First-principles data

crystal & symmetry & case & expt. & theory & remark & V/N [Å^3/atom] \\
\hline
AlIn$_{2}$TiO$_{6}$ & No. 146 & ε$_{biax}$ = +1% in the (0001) plane & - & DFT (r2SCAN) & - & 11.1 \\
orthorhombic SnTi$_{3}$ & - & at 8 GPa & - & HISS & - & 16.5 \\
Zn$_{2}$Hg$_{3}$S$_{5}$ & No. 119 & +1% strain applied along the [001] axis & - & Stillinger-Weber (force field) & - & 22.9 \\
ZnCu$_{2}$GeTe$_{4}$ & No. 121 & ε$_{biax}$ = -0.5% in the (110) plane & - & vdW-DF-cx & - & 27.2 \\
C$_{10}$H$_{9}$BrClNO$_{2}$ & No. 4 & at 4 GPa & C10H9BrClNO2 (P21) at ambient pressure: volume = 10.69 Å³/atom (110 K, diffraction) & r2SCAN+rVV10+SOC & - & 9.0 \\
double perovskite strontium aluminum niobate & - & ε$_{biax}$ = +2.25% in the (111) plane & - & hybrid DFT (HSE06) & - & 12.1 \\
GaAl$_{2}$Pd$_{3}$Zr$_{3}$ & No. 38 & Amm2 chemical order, 33% hetero-pairs & - & SevenNet-l3i5 (machine-learned potential) & doubtful: it relaxed to a cell whose proportions differ from the given one's by over 8% & 18.0 \\
Sr2Ca2Sb2Te & I4/mmm & - & - & DFT (PBEsol) & - & 37.5 \\
Al$_{5}$NbTi$_{6}$ & No. 65 & - & - & r2SCAN+rVV10+SOC & - & 16.2 \\
Bi$_{2}$CdS$_{4}$ & No. 166 & - & - & r2SCAN+D3(BJ) & - & 24.3 \\
Ni$_{14}$PtFe & No. 38 & - & - & DFT (r2SCAN) & - & 11.0 \\
La$_{2}$NBi & No. 129 & - & - & DFT (r2SCAN) & - & 27.8 \\